NaTbO2 (I41/amd) by PET-OMat-S (machine-learned potential) (remark: without LO-TO splitting) → maximum zone-center phonon frequency (no LO-TO splitting) 406 1/cm
MgPd5 (Cmmm), at 4.5 GPa by HISS (remark: without LO-TO splitting) → maximum zone-center phonon frequency (no LO-TO splitting) 266 1/cm
PbBiVO5 (P-1), at 5 GPa by DFT-PBEsol (remark: without LO-TO splitting) → maximum zone-center phonon frequency (no LO-TO splitting) 855 1/cm
Ga2AlPSb2 (P3m1) by PET-OMat-S (machine-learned potential) (remark: without LO-TO splitting) → maximum zone-center phonon frequency (no LO-TO splitting) 339 1/cm
NaH2I (P21/m) by HSE06+D3 (remark: without LO-TO splitting) → maximum zone-center phonon frequency (no LO-TO splitting) 4344 1/cm
Co4Si (I4/m), -0.5% uniaxial strain along [001] by DFT-PBEsol (remark: without LO-TO splitting) → maximum zone-center phonon frequency (no LO-TO splitting) 333 1/cm
TlMgScCl6 (P312) by DFT-PBEsol (remark: without LO-TO splitting) → maximum zone-center phonon frequency (no LO-TO splitting) 330 1/cm
B19 WIr, +1.6% biaxial strain in the (001) plane by DFT (LDA) (remark: without LO-TO splitting) → maximum zone-center phonon frequency (no LO-TO splitting) 192 1/cm
Lu2RhNi (P4/mmm) by DFT-r2SCAN (remark: without LO-TO splitting) → maximum zone-center phonon frequency (no LO-TO splitting) 151 1/cm
full-Heusler FeCo2Ge, +1.6% uniaxial strain along [111] by DFT-PBEsol (remark: without LO-TO splitting) → maximum zone-center phonon frequency (no LO-TO splitting) 255 1/cm
NaH2N (P-421m), -1.5% biaxial strain in the (001) plane by rVV10 (remark: without LO-TO splitting) → maximum zone-center phonon frequency (no LO-TO splitting) 3267 1/cm [expt.: unstrained NaH2N (Fddd): highest zone-centre phonon = 3261 cm⁻¹ (powder, 295 K, Raman spectroscopy)]
Cd2Mg2S3Se (Pmm2), at 3 GPa by DFT-r2SCAN (remark: without LO-TO splitting) → maximum zone-center phonon frequency (no LO-TO splitting) 389 1/cm
Cd5HgSe6 (P3m1) by DFT-PBEsol (remark: without LO-TO splitting) → maximum zone-center phonon frequency (no LO-TO splitting) 196 1/cm
Ti2PtAl5 (Cmmm) by PET-MAD-S 1.6 (machine-learned potential) (remark: without LO-TO splitting) → maximum zone-center phonon frequency (no LO-TO splitting) 391 1/cm
TaNiAl (Imma), on the lattice of TaAgAl by DFT-PBEsol (remark: without LO-TO splitting) → maximum zone-center phonon frequency (no LO-TO splitting) 438 1/cm
CdN6 (C2), +1.2% uniaxial strain along [100] by DFT-PBEsol (remark: without LO-TO splitting) → maximum zone-center phonon frequency (no LO-TO splitting) 2172 1/cm
AgAlS2 (R-3m) by DFT-PBEsol (remark: without LO-TO splitting) → maximum zone-center phonon frequency (no LO-TO splitting) 465 1/cm
BaSrAgBi (F-43m) by MACE-MPA-0 (machine-learned potential) (remark: without LO-TO splitting) → maximum zone-center phonon frequency (no LO-TO splitting) 86 1/cm
Sr3ZnO4 (I-42m) by SevenNet-0 (machine-learned potential) (remark: without LO-TO splitting) → maximum zone-center phonon frequency (no LO-TO splitting) 458 1/cm
Cd3Hg2Te5 (Imm2) by PET-OMat-S+D3(BJ) (machine-learned potential) (remark: without LO-TO splitting) → maximum zone-center phonon frequency (no LO-TO splitting) 150 1/cm
Cs2SI4 (I4/mmm) by DFT-HSE06 (remark: without LO-TO splitting) → maximum zone-center phonon frequency (no LO-TO splitting) 178 1/cm
ZnGeIn4O8 (R3m) by DFT-PBEsol (remark: without LO-TO splitting) → maximum zone-center phonon frequency (no LO-TO splitting) 563 1/cm
ScTe (P63/mmc), at 4.5 GPa by DFT-r2SCAN (remark: without LO-TO splitting) → maximum zone-center phonon frequency (no LO-TO splitting) 245 1/cm
NaAuS2 (P4/mbm) by BEEF-vdW (remark: without LO-TO splitting) → maximum zone-center phonon frequency (no LO-TO splitting) 313 1/cm